Calculated properties

Compound & Space group & Functional & Remark & Theoretical Vickers hardness (Hv, empirical model) [GPa] & Longitudinal sound velocity vl (polycrystalline) [km s⁻¹] & Aggregate shear-wave velocity VS [km s⁻¹] & Elastic Debye temperature θD [K] & measured \\
\hline
gallium arsenide (GaAs) & - & PET-OMat-S+D3(BJ) (machine-learned potential) & - & 5.926 & 4.765 & 2.740 & 318.7 & microindentation hardness 720 kgf/mm², longitudinal speed of sound 5.24 km/s, transverse speed of sound 3.35 km/s (300 K), Debye temperature 344 K (zincblende, 300 K) \\
Si & Ia-3 & PBEsol & doubtful & 9.980 & 8.348 & 5.051 & 634.2 & Debye temperature 517 K (polycrystal, calorimetric, low-temperature heat capacity); Si (Fd-3m): microindentation hardness 1150 kgf/mm², longitudinal speed of sound 9 km/s (293 K); Si (diamond, Fd-3m): transverse speed of sound 5845 m/s (298 K) \\
germanium (Ge) & - & PBEsol & - & 7.261 & 4.996 & 3.015 & 350.0 & microindentation hardness 7.644 GPa, longitudinal speed of sound 5.41 km/s, transverse speed of sound 3.207 km/s (cubic, 0 K), Debye temperature 373 K (calorimetric) \\
indium phosphide (InP) & - & GFN1-xTB (tight binding) & - & 3.939 & 4.756 & 2.397 & 267.9 & microindentation hardness 4.3 GPa (300 K), longitudinal speed of sound 5.13 km/s, transverse speed of sound 3.103 km/s (zincblende, 300 K, one of two shear modes), Debye temperature 321 K (zincblende, 300 K) \\
zinc-blende aluminum phosphide & - & GFN1-xTB (tight binding) & - & 5.720 & 7.330 & 4.113 & 490.2 & Knoop hardness 500 kgf/mm² (zincblende, 300 K), Debye temperature 687 K (300 K) \\
zinc-blende GaSb & F-43m & PBEsol & - & 4.702 & 4.104 & 2.364 & 255.8 & hardness 450 kgf/mm², or 4.41 GPa (zincblende), longitudinal speed of sound 4.3 km/s, transverse speed of sound 2.52 km/s, Debye temperature 265 K \\
GaIn3Sb4 & P-43m, #215 & r²SCAN+rVV10 & - & 3.576 & 3.724 & 2.049 & 211.6 & - \\
alpha-Sn & Fd-3m & SevenNet-0 (machine-learned potential) & - & 1.796 & 3.127 & 1.487 & 149.9 & Debye temperature 210 K (gray); Sn (I41/amd): Vickers hardness 0.0696 GPa (polycrystal, load 0.49 N, Vickers microhardness), longitudinal speed of sound 3380 m/s (293 K), transverse speed of sound 1594 m/s (293 K) \\
Ga4SbP3 & P-43m, #215 & PET-OMAD-S (machine-learned potential) & - & 6.139 & 5.153 & 2.955 & 348.8 & - \\
In4SbN3 & P-43m, #215 & SevenNet-l3i5 (machine-learned potential) & - & 3.567 & 4.332 & 1.914 & 236.7 & - \\
zinc-blende indium nitride & - & GFN1-xTB (tight binding) & - & 4.657 & 4.393 & 2.240 & 288.4 & InN (P63mc): nanoindentation hardness 8.8 GPa (295 K, nanoindentation on the basal faces), Debye temperature 660 K (298 K) \\
zinc-blende GaP & F-43m & GFN1-xTB (tight binding) & - & 5.878 & 5.702 & 3.239 & 379.6 & hardness 940 kgf/mm² (zincblende), longitudinal speed of sound 6.32 km/s (298 K), transverse speed of sound 3.75 km/s, Debye temperature 460 K (zincblende, 0 K) \\
C & Fd-3m & PET-OMAD-S (machine-learned potential) & - & 71.06 & 17.20 & 11.51 & 2107 & Vickers hardness 10000 kgf/mm², or 98.067 GPa (diamond, natural), longitudinal speed of sound 18500 m/s (diamond), transverse speed of sound 12.31 km/s (cubic, 298 K, quasi-isotropic), Debye temperature 2230 K (diamond, low-temperature value) \\
BN & F-43m & PET-OMAD-S (machine-learned potential) & - & 50.93 & 15.20 & 9.789 & 1775 & Knoop hardness 4700 kgf/mm² (cubic, HK 50), longitudinal speed of sound 16420 m/s, or 16.42 km/s (zinc blende, average calculated from measured elastic moduli), transverse speed of sound 11200 m/s (zinc blende, orientational average, inelastic X-ray scattering), Debye temperature 1700 K (zincblende) \\
zinc-blende SnC & F-43m & PET-OMat-S (machine-learned potential) & - & 13.23 & 5.968 & 3.639 & 470.9 & - \\
SiGe7 & P-43m & GFN1-xTB (tight binding) & - & 5.118 & 4.991 & 2.702 & 311.3 & - \\